Calculations on Ta$_{2}$Zr$_{2}$Hf$_{2}$O$_{13}$ [C2/m, #12] with r2SCAN yield a net magnetization of 0.00 Bohr magnetons per atom. In experiments on LiBO2 (P21/c), the formation enthalpy is -1022 kJ/mol (at 298 K). With r2SCAN, we obtain for LiBO$_{2}$ [C2/m, #12] a formation energy per atom of -2.33 eV/atom. With optB86b-vdW, we obtain for GeF4 [Cmce] a net magnetization of 0.00 Bohr magnetons per atom. Calculations on ZnAg$_{2}$O$_{2}$ [P4$_{1}$2$_{1}$2, #92] with r2SCAN yield a compression modulus of 106 GPa.